Calculated properties

- BiTeCl (bismuth tellurium chloride) (P6_3mc): HSE06+D3 unit-cell parameter a 4.204 Å, c 12.214 Å; vs experimental value: a = 4.245, c = 12.399 Å (hexagonal layered low-pressure phase, single crystal, single-crystal XRD)
- PbBi2S4 (Pnma): AM05 (remark: it relaxed far from the starting structure) volume 25.7 Å^3/atom; vs experimental value: volume = 24.86 Å³/atom (diffraction)